Computed values

compound & space group & case & theory & volume [Å³/atom] & experimental value \\
\hline
MgLaHg$_2$ intermetallic & Fm$\bar{3}$m, cubic & uniaxial strain ∥ [110]: -1% & PET-OMat-S (machine-learned potential) & 26 & - \\
8H-SiC & - & initial space group P63mc & DFT (PBEsol) & 10 & volume = 10.34 Å³/atom (8-layer polytype, diffraction) \\
fcc Cu & - & - & DFT (PBEsol) & 11 & volume = 11.83 Å³/atom (diffraction) \\
rubidium tin oxide Rb$_4$SnO$_4$ & P$\bar{1}$, triclinic & - & WC & 22 & volume = 22.45 Å³/atom (293 K, diffraction) \\
Fe$_3$CoNi$_2$ intermetallic & Pmmm, orthorhombic & - & DFT (PBE) & 11 & - \\
V2H & C2/m & +2% biaxial strain in the (001) plane & PET-OMAD-S (machine-learned potential) & 9 & - \\
Zn$_3$HgSTe$_3$ & Pmm2, orthorhombic & - & Stillinger-Weber (force field) & 27 & - \\
Ta4NbVN6 & P-6 & at 2.5 GPa & DFT (PBEsol) & 11 & - \\
cadmium zinc selenide Cd$_3$Zn$_2$Se$_5$ & R3m, rhombohedral & - & Stillinger-Weber (force field) & 26 & - \\
wurtzite CdS & P6$_3$mc, hexagonal & - & Stillinger-Weber (force field) & 25 & volume = 25.12 Å³/atom (diffraction) \\
barium zirconium titanium oxide Ba$_2$ZrTiO$_6$ & Pmm2, orthorhombic & - & DFT (PBEsol) & 14 & - \\
strontium iron copper oxide Sr$_2$FeCuO$_6$ & Fm$\bar{3}$m, cubic & uniaxial strain ∥ [111]: +2.4% & CHGNet 0.3.0 (machine-learned potential) & 12 & - \\
zirconium titanium palladium silicide ZrTiPd$_2$Si$_4$ & Pm, monoclinic & (100) biaxial strain, ε = +1% & PET-OMAD-S (machine-learned potential) & 15 & - \\
SiO$_2$ & P6$_5$22, hexagonal & uniaxial strain ∥ [0001]: -0.75% & BKS (force field) & 18 & unstrained SiO2 (P3221): volume = 12.56 Å³/atom (diffraction) \\
wurtzite GaP & P6$_3$mc, hexagonal & - & DFT (PBEsol) & 20 & GaP (F-43m): volume = 20.24 Å³/atom (diffraction) \\
TiSi$_2$O$_6$ & C2, monoclinic & (001) biaxial strain, ε = +1.5% & PET-MAD-S 1.6 (machine-learned potential) & 15 & - \\
RbSr2AsBr2 & P-6m2 & - & DFT (PBEsol) & 34 & - \\
rhombohedral In$_2$O$_3$ & - & - & DFT-LDA & 13 & volume = 12.61 Å³/atom (diffraction) \\
molybdenum silicide MoSi$_2$ & Fm$\bar{3}$m, cubic & - & DFT (PBEsol) & 16 & MoSi2 (I4/mmm): volume = 13.42 Å³/atom (diffraction) \\
rubidium manganese fluoride Rb$_2$MnF$_6$ & Fm$\bar{3}$m, cubic & - & DFT (PBEsol) & 17 & volume = 16.64 Å³/atom (diffraction) \\
La2NiO4 & Fmmm & -1.2% biaxial strain in the (110) plane & PET-OMat-S (machine-learned potential) & 14 & unstrained La2NiO4 (Cmce): volume = 13.46 Å³/atom (diffraction) \\
Ga$_6$TeS$_2$Se$_3$ & P321, trigonal & (0001) biaxial strain, ε = -3.6% & PBE+D3(BJ) & 23 & - \\
GaAlN2 & P3m1 & -2.25% uniaxial strain along [0001] & DFT (PBE) & 11 & - \\
Mg$_2$Ge$_2$N$_3$Cl$_3$ & R3, rhombohedral & - & r2SCAN meta-GGA & 15 & - \\